LiIn₃I₆ (space group Fm3̄m, No. 225) | r²SCAN+rVV10 | magnetization M: 0.00 μB per atom
SrGeO2(OH)2 (space group Fdd2) | r²SCAN+rVV10 | ΔEf: -2.02 eV per atom
CsMgPdF₅ (space group Imma, No. 74) | r²SCAN | ΔEf: -2.77 eV per atom
BaMnSi (space group P4/nmm, No. 129) | r²SCAN | mass density: 4.65 g/cm^3 | cohesive energy: 3.73 eV per atom | DOS(EF): 0.135 per eV per atom
CoB₂O₄ (space group Pc, No. 7) | r²SCAN+U | largest local moment: 2.53 μB | μ_0M_s: 0.00 T | ferromagnetic stabilization energy relative to the lowest competing magnetic order: -7.8 meV per magnetic atom
Cu3Mn4ThO12 (space group Im-3) | PBE+U | cell volume per atom: 10.4 A^3/atom [observed: volume = 9.96 Å³/atom (diffraction)]
Bi₃O₄I (space group C2/c, No. 15) | HSE06 | calculated VBM–CBM gap: 3.28 eV
LaNbN₃ (space group R3̄c, No. 167) | r²SCAN | mass density: 6.74 g/cm^3 | decomposition energy (negative if stable): 169 meV/atom | cohesive energy: 6.11 eV per atom | DOS(EF): 0.36 per eV per atom